DFT results

According to GFN1-xTB (tight binding), a neutral Ge self-interstitial in Ge-I (32-site supercell) has an electronic density of states near the Fermi level (within about 0.4 eV) of 0.202 states/eV per atom.

At the DFT (PBEsol) level, NaLiTaNbO6 in R3 shows an energy of mixing ΔE_mix (reference states: NaLiNb2O6 and NaLiTa2O6, both in space group R3) of 1.171 meV atom⁻¹.

According to DFT-LDA, a (110) slab of tetragonal Cu1 P2 Sn1 in I-42d, #122 (7.9 Å thick film) (remark: doubtful: it includes the strain energy of another functional's geometry) has a surface energy γ of 0.91 J m-2.

According to DFT (PBE), GeSiCSn in R3m (under -2% of biaxial strain in the (0001) plane (on the ordered crystal's own axes)) has a unit-cell edge length a of 3.695 angstrom and a unit cell dimension c of 18.70 angstrom.

According to DFT (PBE), Ag3Cd in P63/mmc (remark: doubtful: it includes the strain energy of another functional's geometry) has a formation energy of -0.02 eV atom⁻¹.

At the PET-OMat-S (machine-learned potential) level, a neutral P vacancy (4-fold site) in InBP2 in P3m1 (36-atom cell, from the pure elements) shows an E_f of -0.54 eV.

According to HSE06@PBE, a two-dimensional (2D) nanosheet of hexagonal Ga2 Se1 Te1 in P6_3mc, #186 (3-layer slab) has a theoretical E_gap of 1.23 eV. Experimentally, GaTe0.5Se0.5 (alloy, monoclinic, C2/m) has a band gap of 1.8 eV (nanostructure, photoluminescence).

According to r2SCAN meta-GGA, substitutional Ba in cubic Rb in Im-3m, #229 (sublattice concentration 1/32) has an electronic density of states near the Fermi level (within about 0.4 eV) of 0.923 states/eV per atom.

At the DFT-LDA level, Ge9Si in R3m shows a theoretical gap between the highest occupied and lowest unoccupied levels of 0.142 eV.

At the SevenNet-l3i5 (machine-learned potential) level, the (100) surface of Ba2CaB2O6 in C2/m (12.6 Å film) shows a surface energy γ of 0.74 J m-2.

According to PET-OMat-S (machine-learned potential), Al5P4As in R3m has an arithmetic mean of the Voigt and Reuss shear moduli of 45.42 GPa, a Young's modulus (Voigt–Reuss–Hill average) of 114.3 GPa, a C11 of 147.7 GPa, a C12 of 49.32 GPa, a C13 of 39.82 GPa and a C33 of 157.8 GPa.

According to DFT (PBE), a neutral C vacancy (next to 4 Hf and 2 Zr) in Hf3ZrC3N in Pmmm (32-atom cell) has an electronic density of states near the Fermi level (within about 0.4 eV) of 0.194 states/eV per atom.